Task: estimate the optB88-vdW result for intermetallic Bi₂Pd (I4/mmm) (uniaxial ε_[110] = -3.6%, ε_⊥ = 0).
Answer: density of states within about 0.2 eV of the Fermi energy 0.412 states/eV per atom, mean Fermi velocity ⟨v_F⟩ 8.764 10⁵ m/s, strain energy per atom 10.06 meV atom⁻¹ and uniaxial stress σ (positive in tension) -3.538 GPa

Task: estimate the DFT-PBEsol result for FeCoPdNi (Pmmm) (-1% uniaxial strain along [100]).
Answer: longest Fe–neighbour distance in the first coordination sphere 2.582 Å and mean transverse normal strain 0.400 %

Task: estimate the DFT (r2SCAN) result for PbMnCl6 (Pmma) (remark: doubtful: it includes the strain energy of another functional's geometry).
Answer: E_f -1.03 eV atom⁻¹

Task: estimate the DFT-PBE result for MnNiAs (manganese nickel arsenide) (Pmm2) (remark: doubtful).
Answer: E_f -0.21 eV atom⁻¹

Task: estimate the PBE+rVV10L result for NbSnS₃Se (P3m1).
Answer: density of states within about 0.2 eV of the Fermi energy 0.371 states/eV per atom

Task: estimate the PBE0 result for ordered MoS₀.₅SeTe₀.₅ (P3m1) (6 GPa).
Answer: theoretical minimum vertical band gap 2.203 eV

Q: What does DFT-PBEsol give for Sc2Ga2AlN5 (I-4m2)?
A: The theoretical minimum vertical band gap is 2.194 eV.

Task: estimate the PW91 result for Co₃NiGeSi₃ (R3) (remark: doubtful: it includes the strain energy of another functional's geometry).
Answer: E_f -0.41 eV atom⁻¹

Task: estimate the SevenNet-l3i5 (machine-learned potential) result for LaYAl₂O₆ (lanthanum yttrium aluminum oxide) (P4/mmm) (remark: without LO-TO splitting).
Answer: highest optical phonon frequency at Γ 751 1/cm

Task: estimate the PET-OMAD-S (machine-learned potential) result for Hf5ZrN6 (C2/m) (-3% biaxial strain in the (001) plane, other dimensions held).
Answer: strain energy per atom 39.20 meV atom⁻¹ and average of the two in-plane principal stresses (tension taken as positive) -19.40 GPa

Q: What does SevenNet-0 (machine-learned potential) give for ordered CoGe₀.₂₅Si₀.₇₅ (R3)?
A: The lowest optical-branch frequency at the BZ center (negative for an imaginary mode) is 149.4 1/cm.

Q: What does PET-MAD-S 1.6 (machine-learned potential) give for Re₂MoO₉ (rhenium molybdenum oxide) (P4/mmm) ((001) in-plane biaxial strain of +1.2%)?
A: The strain energy per atom is 7.382 meV atom⁻¹ and the average of the two in-plane principal stresses (tension taken as positive) is 7.191 GPa.

Task: estimate the PET-OMat-S (machine-learned potential) result for 2H-ZnS (sheared by +1.2% between the [112̄0] and [11̄00] axes).
Answer: lowest optical-branch frequency at the BZ center (negative for an imaginary mode) 74.05 1/cm

Q: What does PET-OMat-S (machine-learned potential) give for Sn3VS8 (Pmm2) (remark: doubtful: it includes the strain energy of another functional's geometry)?
A: The E_f is -0.20 eV atom⁻¹.

Q: What does DFT-PBEsol give for MgHf₂O₅ (magnesium hafnium oxide) (Cmcm) (ε_biax = +1% in the (010) plane, all other strains zero)?
A: The average of the two in-plane principal stresses (tension taken as positive) is 3.467 GPa.

Task: estimate the rev-vdW-DF2 result for ordered WSe₀.₅Te₁.₅ (P3m1).
Answer: E_f -0.16 eV atom⁻¹

Q: What does DFT-PBE give for cubic perovskite CsPbBr₃ (sheared by +0.75% between the [001] and [110] axes)?
A: The average nearest-neighbor distance is 3.252 Å, the minimum first-shell coordination distance d_min of Cs is 4.239 Å and the longest Cs–neighbour distance in the first coordination sphere is 4.261 Å.

Q: What does DFT-PBEsol give for Cs₂WTlF₆ (cesium tungsten thallium fluoride) (Fm3̄m) (lattice parameters set to Rb₂WTlF₆ values)?
A: The density of states within about 0.2 eV of the Fermi energy is 1.612 states/eV per atom.

Q: What does PET-OMat-S (machine-learned potential) give for ordered In₀.₅Ga₀.₅P₀.₅As₀.₅ (R3m)?
A: The lowest optical-branch frequency at the BZ center (negative for an imaginary mode) is 52.37 1/cm.

Q: What does LDA (VWN) give for 3C-GeC?
A: The theoretical band gap is 1.59 eV.

Task: estimate the DFT (r2SCAN) result for HfGeO4 (C2/m).
Answer: mean atomic volume 12.8 Å3/atom
When HfGeO4 (I41/a) is measured, the volume is 10.34 Å³/atom (diffraction).

Task: estimate the DFT-PBE result for HfO2 (Pca21) (remark: doubtful: it includes the strain energy of another functional's geometry).
Answer: energy relative to the Pbca phase 20.70 meV atom⁻¹

Q: What does SevenNet-l3i5 (machine-learned potential) give for HInO₂ (Pnnm)?
A: The mean atomic volume is 10.2 Å3/atom.
Experiment gives HInO2 (Pmn21) a volume of 9.80 Å³/atom (diffraction).

Q: What does DFT (r2SCAN) give for In4TeSe2S (Cm)?
A: The electron band mass is 0.69 mₑ.